alpha-MnSe | r2SCAN+rVV10 | mean atomic volume 19.6 Å^3/atom [measured: volume 20.66 Å³/atom (diffraction)]
tetragonal NaMn2AsSe in #107 | r2SCAN | computed band gap 0.81 eV
triclinic NaTl4O2I in #2 | r2SCAN+rVV10 | mean atomic volume 26.7 Å^3/atom
LiRuF6 in R-3 | r2SCAN | spin polarisation of the current along its most favourable direction 0.0 % | largest altermagnetic band splitting 0.00 eV | average AM spin splitting 0.000 eV
ScNiAl4 in Cmcm | r2SCAN | bulk modulus 107 GPa
orthorhombic Zr2TiFe3Si3 in #46, no spin | r2SCAN | formation energy from the elements -0.55 eV atom⁻¹
trigonal LuAuTe2 in #156 | the learned potential PET-MAD | MLIP energy of the lowest competing structure found relative to the crystal (both relaxed with the same MLIP) -31 meV atom⁻¹
Gd2YS4 in P4/mmm | r2SCAN | bulk modulus 84 GPa
orthorhombic Lu2FeC4 in #72 | r2SCAN | mean atomic volume 12.0 Å^3/atom
tetragonal K3Mo4O12 in #123 | r2SCAN | mean atomic volume 12.4 Å^3/atom
rock-salt BaO | G0W0@HSE06 | min. Eg^dir (G0W0, HSE06 start) 4.30 eV | minimum direct gap minus fundamental gap (G0W0 on HSE06) 0.00 eV [measured: smallest direct gap 3.98 eV (NaCl type, single crystal, 2 K, direct gap at X point)]
rhombohedral SmAgSe2 in #166 | r2SCAN+rVV10 | formation energy from the elements -1.38 eV atom⁻¹
tetragonal ordered Mg0.5Cd0.5Pd in #139 | r2SCAN | net magnetic moment μ 0.00 μB/atom
cubic CsNiBr3 in #221 | r2SCAN+rVV10 | shear modulus 24.6 GPa | Young modulus 61 GPa
tetragonal FeB in #141 | LDA (remark: the magnetic order is undecided) | net magnetic moment μ 0.61 μB/atom [measured: FeB (FeB type, Pnma): saturation moment per atom 0.56 μB (bulk magnetic measurements)]
tetragonal LaMnSiH in #129 | r2SCAN | net magnetic moment μ 0.00 μB/atom
tetragonal CsBa2SnS4Cl in #140 | r2SCAN+rVV10 | mean atomic volume 29.9 Å^3/atom [measured: CsBa2SnS4Cl (P21/c): volume 30.44 Å³/atom (153 K, diffraction)]
orthorhombic Na3In2Bi2Sb in #63 | r2SCAN+rVV10 | crystallographic density Dx 5.62 g cm⁻³ | formation energy ΔEcp relative to the most competing phases 19 meV atom⁻¹ | cohesive energy 2.41 eV atom⁻¹ | total DOS at the Fermi energy 0.041 per eV per atom
orthorhombic Nb2TcSi in #40 | a learned potential, on a structure that the potential relaxed and DFT didn't | mean atomic volume of the structure optimised with a machine-learned potential and not with DFT 15.23 Å^3/atom | E_f (MLIP energy and geometry, not DFT-relaxed) -0.502 eV atom⁻¹ | energy relative to competing phases from a machine-learning potential, on a geometry optimized with the potential but not with DFT 106 meV atom⁻¹
Cs2LiInF6 in P-3m1 | r2SCAN | computed band gap 6.54 eV
tetragonal BiZnO2I in #99 | r2SCAN+rVV10 | formation energy from the elements -1.25 eV atom⁻¹
RbTlO2 in R-3m | r2SCAN+rVV10 | bulk modulus 88 GPa
Ba3Re2O9 in R-3m | PBE | net magnetic moment μ 0.00 μB/atom
tetragonal MnPdAu in #107 | PBE | crystallographic density Dx 12.38 g cm⁻³ | formation energy ΔEcp relative to the most competing phases 22 meV atom⁻¹ | cohesive energy 3.73 eV atom⁻¹ | total DOS at the Fermi energy 0.34 per eV per atom
Ca3In in P63/mmc | r2SCAN | mean atomic volume 34.1 Å^3/atom
tetragonal Ca3Fe2O5Cl2 in #139, double counting: following, kelvin: 600 | PBEsol+DMFT at 600 K, paramagnetic | DMFT band gap in the paramagnetic phase 1.7 eV | maximum single-axis long-lived local moment of the paramagnetic phase from DMFT 4.6 μ_B | largest unscreened (instantaneous) local moment along one axis within DMFT 4.64 μ_B [measured: Ca3Fe2O5Cl2 (I4/mmm): optical gap 2.08 eV (from a direct-gap Tauc fit, at an unstated temperature, by optical absorption)]
monoclinic NaNiO2 in #15 | r2SCAN+U (remark: the magnetic order is undecided) | largest local moment 1.02 μ_B | μ_0M_s 0.30 T | energetic preference for ferromagnetism over the lowest-lying alternative ordering 0.5 meV per magnetic atom [measured: NaNiO2 (monoclinic Jahn-Teller distorted layered structure, C2/m): ordered moment 1 μB (powder, for Ni, neutron diffraction)]
hexagonal Cs2MgScCl6 in #187, gap: HSE06 | the Bethe-Salpeter equation (on r2SCAN's bands) | S1 exciton binding energy (BSE) 2.256 eV | first bright exciton energy above S1 1572 meV | total oscillator strength per unit volume of the lowest-energy bright exciton 0.12 per nm³ | oscillator strength of the first bright exciton along its strongest polarization direction 0.2 per nm³ | energy of the lowest singlet exciton relative to the lowest triplet 393.8 meV
Ra2BaUO6 in P21/c | HSE06 | computed band gap 4.02 eV
monoclinic IrSeBr in #12 | r2SCAN+D4 | layer exfoliation energy 16.7 meV/Å²
hexagonal GdCuAl in #189 | r2SCAN | crystallographic density Dx 7.11 g cm⁻³ | formation energy ΔEcp relative to the most competing phases -40 meV atom⁻¹ | cohesive energy 4.28 eV atom⁻¹ | total DOS at the Fermi energy 0.51 per eV per atom
Pd2GaSi in P21 | r2SCAN | mean atomic volume 14.3 Å^3/atom